r2SCAN+D3 run on chalcopyrite copper iron disulfide (remark: D3 may have made this false; the highest of several in any direction; with PBEsol+U's ε∞) finished: zone-centre longitudinal optic mode frequency = 393 cm^-1
DFT-PBE run on hexagonal lanthanum tribromide [P6₃/m, hexagonal] finished: V/N = 32.2 A^3/atom [experiment: volume = 30.98 Å³/atom (diffraction)]
revPBE run on L12 ScPt₃ [Pm3̄m, cubic] finished: ΔH_f = -1.03 eV/atom [experiment: formation enthalpy = -380 kJ/mol]
HSEsol run on C15 HfV2 [Fd-3m] finished: Debye temperature (Θ_D) = 339 K [experiment: Debye temperature = 187 K (Laves phase, calorimetric)]
BLYP run on diamond cubic Si [Fd-3m] finished: zone-centre transverse optical phonon frequency = 490 cm^-1, zone-centre longitudinal optic mode frequency = 490 cm^-1 [experiment: zone-centre TO phonon = 520 cm⁻¹ (bulk, zero pressure, Raman), zone-centre LO phonon = 520 cm⁻¹ (single crystal, wafer substrate, Raman)]
rev-vdW-DF2 run on CsCl-type CsI [Pm-3m] finished: ΔH_f = -1.61 eV/atom [experiment: formation enthalpy = -346.6 kJ/mol, or -1.796 eV/atom (B2, 298.15 K)]
revPBE run on Ti₃GeC₂ MAX phase (remark: the same as without the splitting, since it is a metal in revPBE) finished: highest Γ-point phonon frequency including LO-TO splitting = 648 cm^-1
PBE0 run on antifluorite dimagnesium silicide finished: theoretical smallest direct gap = 3.18 eV [experiment: smallest direct gap = 2.1 eV (fluorite, Γ15 to Γ1 transition, from optical spectra)]
HSE06, corrected for spin-orbit coupling run on tantalum(III) chloride [C2/m, monoclinic] finished: theoretical smallest direct gap = 1.45 eV
DFT-PBE run on tetragonal Ru₂Ge₃ finished: V/N = 15.6 A^3/atom [experiment: volume = 14.76 Å³/atom (diffraction)]
BLYP run on NbI5 [P-1] (remark: it relaxed far from the starting structure) finished: V/N = 185.4 A^3/atom [experiment: volume = 37.95 Å³/atom (diffraction)]
rev-vdW-DF2 run on rock-salt muriate of potash finished: zone-centre transverse optical phonon frequency = 147 cm^-1 [experiment: zone-centre TO phonon = 141 cm⁻¹]
BEEF-vdW run on tetravanadium heptoxide [P1̄, triclinic] finished: magnetic moment per atom = 0.55 μ_B/atom
DFT-PBE run on vanadium oxymonochloride [Pmmn, orthorhombic] finished: b-axis lattice constant = 3.761 Å, c-axis lattice parameter = 8.993 Å [experiment: a = 3.3, b = 3.78, c = 7.91 Å (diffraction, on the paper's own axes)]
r2SCANh run on K2Te [Fm-3m] finished: theoretical smallest direct gap = 3.11 eV
DFT (LDA) run on δ-caesium lead triiodide finished: V/N = 41.0 A^3/atom [experiment: volume = 44.51 Å³/atom (295 K, diffraction)]
B3LYP run on β-K2SO4-type thallous selenate (remark: it relaxed far from the starting structure) finished: theoretical smallest direct gap = 5.19 eV
PBE0 run on Bi3(TeO6)(BO3) [P63], on the r2SCAN structure finished: theoretical smallest direct gap = 4.84 eV
vdW-DF2 run on Ti₂GeC MAX phase finished: bulk modulus K = 130 GPa [experiment: bulk modulus = 211 GPa (298 K, compression)]
PBE0 run on lanthanum nickel dicarbide [Amm2, orthorhombic] finished: lattice parameter a = 3.962 Å, b-axis lattice constant = 4.530 Å, c-axis lattice parameter = 6.154 Å [experiment: a = 3.956, b = 4.563, c = 6.204 Å (on the paper's own axes)]
DFT-r2SCAN run on rhodochrosite (manganous carbonate) (remark: in its own antiferromagnetic order) finished: magnetic moment per atom = 0.00 μ_B/atom
DFT-r2SCAN run on lutetium monosilicide [Cmcm, orthorhombic] finished: ΔH_f = -0.85 eV/atom
LAK run on Heusler Co₂MnGe finished: V/N = 12.1 A^3/atom
HSE06+D3 run on face-centered cubic gold finished: modulus of elasticity in shear (isotropic) = 32.6 GPa, polycrystalline Young's modulus E = 92.3 GPa, aggregate Poisson's ratio = 0.415, c11 = 204 GPa, c12 = 170 GPa, c13 = 170 GPa [experiment: shear modulus = 27 GPa (polycrystal, pure, annealed), Young's modulus = 80 GPa (fcc, 293 K), Poisson's ratio = 0.42, C11 = 192.9 GPa (fcc, single crystal, 298 K, adiabatic), C12 = 163.1 GPa (fcc, 298 K)]
rev-vdW-DF2 run on lithium metagermanate [Cmc2₁, orthorhombic] finished: modulus of elasticity in shear (isotropic) = 42.2 GPa, polycrystalline Young's modulus E = 106 GPa, aggregate Poisson's ratio = 0.254, c11 = 128 GPa, c12 = 45.1 GPa, c13 = 45.8 GPa
OFR2 run on orthorhombic tungsten(IV) telluride finished: ΔH_f = -0.12 eV/atom [experiment: formation enthalpy = -38 kJ/mol (single crystal, 298.15 K, fluorine combustion calorimetry)]
revTPSS run on cubic cadmium monosulfide [F4̄3m, cubic] finished: modulus of elasticity in shear (isotropic) = 15.4 GPa, polycrystalline Young's modulus E = 42.3 GPa, aggregate Poisson's ratio = 0.373, c11 = 66.6 GPa, c12 = 49.9 GPa, c13 = 49.9 GPa [experiment: CdS (P63mc): Young's modulus = 45 GPa, Poisson's ratio = 0.38; CdS (hexagonal, P63mc): shear modulus = 15 GPa (293 K, polycrystal average from single-crystal data)]
DFT-PBEsol run on hexagonal lanthanum oxysulphide [P3̄m1, trigonal] finished: lattice parameter a = 4.016 Å, c-axis lattice parameter = 6.870 Å [experiment: a = 4.04, c = 6.89 Å (Ce2O2S type)]
vdW-DF-cx run on o-LuFeO₃ finished: ΔH_f = -2.52 eV/atom
DFT-PBE run on spinel LiTi2O4 [Fd-3m] finished: v_L = 7.77 km/s, shear-wave speed = 4.31 km/s, Debye temperature (Θ_D) = 645 K [experiment: Debye temperature = 657 K (normal spinel, ceramic, calorimetric, specific heat)]
revPBE+D3 run on europium cadmium phosphide (EuCd₂P₂) [P3̄m1, trigonal] finished: V/N = 21.8 A^3/atom
an optimally tuned hybrid with spin-orbit coupling run on NaH3Se2O6 [P21/c], on the r2SCAN structure finished: theoretical band gap E_g = 7.34 eV [experiment: optical gap = 4.9 eV (single crystal, 298 K, approximate value, optical absorption edge)]